Mo2Zr2TiN5 (R-3m) by PBEsol → formation enthalpy -1.3 eV per atom
rhombohedral CrAl2B6 (R-3m) by MACE-MPA-0 (machine-learned potential) → lowest optical phonon frequency at Γ (imaginary shown as negative) 192.7 1/cm
TiHf2NbO8 (P2), +1.5% uniaxial strain along [010], other dimensions held by PBEsol → maximum local spin moment 0.439 μB, energy relative to the unstrained structure 2.121 meV per atom, tension-positive uniaxial stress 3.995 GPa
CdCl2-type NiCl2 (R-3m), -1.5% biaxial strain in the (0001) plane by LDA → lowest optical phonon frequency at Γ (imaginary shown as negative) 186.6 1/cm
norsethite BaMgC2O6 (R-3m), initial structure: R-3m by PBE → unit cell dimension a 5.079 Å, unit cell dimension c 16.87 Å, mass density 3.723 g cm⁻³, nearest-neighbor distance averaged over all atoms 1.542 Å, smallest separation between any magnesium atom and another atom 2.078 Å [measured: a = 5.022, c = 16.77 Å (diffraction); BaMgC2O6 (norsethite): density = 3.84 g/cm³ (calculated from X-ray cell)]
TiWO5 (Amm2), +3% uniaxial strain along [001] by PET-OMat-S (machine-learned potential) → energy relative to the unstrained structure 8.034 meV per atom, tension-positive uniaxial stress 6.233 GPa
Zr2VWSe8, ultrathin sheet, fixed Zr2VWS8 cell by PBEsol → electronic density of states near the Fermi level (within about 0.2 eV) 0.588 states/eV per atom, spin polarization P close to the Fermi level 26.56 %
trigonal RuPdIrSi6 (P3m1) by MACE-MPA-0 (machine-learned potential) → B_0 164 GPa
cubic ordered Ba0.875Ca0.125SnO3 (Pm-3m) by PBEsol → computed smallest direct gap 0.417 eV
hexagonal Ru5Si3 (P6_3/mcm) by PBE → mass density 9.107 g cm⁻³, nearest-neighbor distance averaged over all atoms 2.417 Å, unit cell dimension a 6.885 Å, unit cell dimension c 5.238 Å, Ru-site bond distance averaged over the first neighbor shell 2.778 Å
tetragonal SnS2 (I4/m) by PBEsol (remark: doubtful: the gap is so narrow that the bands may be inverted) → directionally averaged hole effective mass (harmonic mean) 0.704 mₑ
rhombohedral ordered Sc0.6Al0.4N (R-3m) by r2SCANh → computed smallest direct gap 2.648 eV
trigonal ordered NbS1.5Se0.5 (P3m1) by PBE+D3(BJ) → formation enthalpy -1.1 eV per atom
orthorhombic Sr2OCl2 (Cmmm) by PBEsol (remark: doubtful) → directionally averaged hole effective mass (harmonic mean) 1.931 mₑ
rhombohedral PdFe (R-3m) by PET-OMat-S (machine-learned potential) → isotropic shear modulus μ (Hill approximation) 62.50 GPa, Hill Young's modulus E_H 165.8 GPa, second-order elastic constant C11 242.9 GPa, second-order elastic constant C12 122.4 GPa, second-order elastic constant C13 98.36 GPa, second-order elastic constant C33 310.8 GPa
monoclinic Hf2Ti5IrSi8 (Pm), (010)-plane biaxial strain: +3.6%, cell clamped out of plane by LDA → electronic density of states near the Fermi level (within about 0.4 eV) 0.542 states/eV per atom
CuAu-ordered Ga2SbAs (P-4m2), +1.6% biaxial strain in the (110) plane by AM05 → energy relative to the unstrained structure 3.471 meV per atom, ⟨σ_∥⟩ (tension positive) 1.445 GPa
AlNO4 (P3221) by PBEsol → volume 10 Å³ per atom
rhombohedral Be2BVO6 (R3) by PBEsol → volume 9 Å³ per atom
Co2NiSi6 (P-3m1), +1.8% shear strain between [1-100] and [11-20] by PBEsol → electronic density of states near the Fermi level (within about 0.2 eV) 0.236 states/eV per atom
tetragonal ordered PbGe0.5Si0.5O4 (P-4m2), fixed Sn2GeSiO8 cell by AM05 → computed smallest direct gap 0.648 eV
orthorhombic HfSnO4 (Cmmm), +3% strain along the [100] axis, no transverse cell relaxation by PBE → computed VBM–CBM gap 1.9 eV
CeLaTa2Se2 (P4mm), on the lattice of CeLaTa2Te2 by PBE → maximum local spin moment 0.122 μB
orthorhombic NbZr2TiO8 (C222) by PBEsol → formation enthalpy -3.2 eV per atom
tetragonal ordered Hf0.5Zr0.5Al3 (I4mm) by RPBE (remark: doubtful: it includes the strain energy of another functional's geometry) → formation enthalpy -0.4 eV per atom
trigonal AgInPCl (P3m1) by PBEsol → electron band mass 0.12 mₑ
LiLaVO4 (P4/nmm), spins alternating (100) planes by PBE (remark: doubtful) → electronic density of states near the Fermi level (within about 0.4 eV) 0.412 states/eV per atom
Sc2BiAlO6 (P-6m2) by SevenNet-0 (machine-learned potential) → volume 13 Å³ per atom
MoAlB MAB phase, P = 5 GPa by r2SCAN → volume 11 Å³ per atom [measured: MoAlB (Cmcm) at ambient pressure: volume = 11.61 Å³/atom (diffraction)]
δ1-MoN by PBE → electronic density of states near the Fermi level (within about 0.2 eV) 0.558 states/eV per atom, mean Fermi velocity ⟨v_F⟩ 6.152 10⁵ m/s, isotropic shear modulus μ (Hill approximation) 170.1 GPa, Hill Young's modulus E_H 438.9 GPa, second-order elastic constant C11 604.8 GPa, second-order elastic constant C12 174.3 GPa [measured: MoN (P63mc): shear modulus = 190 GPa (ultrasonic sound velocities)]
cubic KLaSnTiO6 (F-43m) by PET-OMAD-S (machine-learned potential) → volume 13 Å³ per atom
rhombohedral AsI3 (R-3), P = 4 GPa by rev-vdW-DF2 → volume 32 Å³ per atom [measured: AsI3 (R-3) at ambient pressure: volume = 40.19 Å³/atom (diffraction)]